DFT results

2H-ScCuO2 [P63/mmc] by DFT-r2SCAN => volume 12.7 Å³ per atom; vs lab value: volume 12.78 Å³/atom (11 K, diffraction)
Mg3SeTe2 [P3m1] by DFT-PBEsol => volume 30.8 Å³ per atom
hexagonal Ni₂Pd [P6̄m2] by DFT-PBEsol => volumetric mass density 10.29 g cm⁻³, mean nearest-neighbour distance 2.511 angstrom, unit-cell edge length a 2.599 angstrom, lattice constant c 12.35 angstrom, mean distance d_avg of the 12 nearest atoms from the Ni site 2.558 angstrom
triclinic Na₄SnO₄ [P1̄] by PBE0@PBE => calculated energy band gap 4.39 eV
InNbO2S2 [P21], -1.6% biaxial strain in the (001) plane by DFT-PBEsol => strain energy 4.445 meV/atom, mean in-plane stress (negative in compression) -2.631 GPa
NaYAsBr [P4/mmm], -3% biaxial strain in the (001) plane by DFT-r2SCAN => strain energy 25.33 meV/atom, mean in-plane stress (negative in compression) -5.596 GPa
monoclinic PdNi₃Ge₄ [Pm], 10 GPa by DFT-PBE => volume 13.7 Å³ per atom
Al2B2N3As [Pmm2] by rVV10 => formation enthalpy -0.45 eV atom⁻¹